Calculated properties

SrB4O7 (C2) | G0W0 with the Bethe-Salpeter equation (from r2SCAN) (remark: estimated for the indirect exciton, with the direct one at 9.94 eV) | calculated optical gap by G0W0 and the Bethe-Salpeter equation 9.50 eV; vs experimental value: SrB4O7 (orthorhombic Pmn21): optical gap = 10.33 eV (optical absorption edge)
orthorhombic indium vanadate (#63) | G0W0 with the Bethe-Salpeter equation (from r2SCAN) | calculated optical gap by G0W0 and the Bethe-Salpeter equation 4.11 eV | energy of the lowest direct exciton by G0W0 and the Bethe-Salpeter equation 4.11 eV | calculated binding energy of the exciton that the optical gap counts 1.25 eV
triclinic C14H6N6Se (#1) | G0W0 with the Bethe-Salpeter equation (from r2SCAN) (remark: estimated for the indirect exciton, with the direct one at 1.20 eV) | calculated optical gap by G0W0 and the Bethe-Salpeter equation 1.09 eV
tetragonal trilithium phosphate (#121) | G0W0 with the Bethe-Salpeter equation (from r2SCAN) (remark: estimated for the indirect exciton, with the direct one at 8.91 eV) | calculated optical gap by G0W0 and the Bethe-Salpeter equation 8.29 eV; vs experimental value: Li3PO4 (Pnma): optical gap = 8.37 eV (single crystal, 78 K, optical absorption edge at K = 100 cm-1)
orthorhombic BeB2O4 (#33) | G0W0 with the Bethe-Salpeter equation (from r2SCAN) | calculated optical gap by G0W0 and the Bethe-Salpeter equation 10.58 eV | energy of the lowest direct exciton by G0W0 and the Bethe-Salpeter equation 10.67 eV | calculated binding energy of the exciton that the optical gap counts 1.01 eV
monoclinic NbMgYCaO6 (#4) | G0W0 with the Bethe-Salpeter equation (from r2SCAN) | calculated optical gap by G0W0 and the Bethe-Salpeter equation 4.84 eV | energy of the lowest direct exciton by G0W0 and the Bethe-Salpeter equation 4.88 eV | calculated binding energy of the exciton that the optical gap counts 1.26 eV
orthorhombic lanthanum rhodate | G0W0 with the Bethe-Salpeter equation (from r2SCAN) | calculated optical gap by G0W0 and the Bethe-Salpeter equation 1.48 eV | energy of the lowest direct exciton by G0W0 and the Bethe-Salpeter equation 1.49 eV | calculated binding energy of the exciton that the optical gap counts 0.16 eV; vs experimental value: band gap = 1.35 eV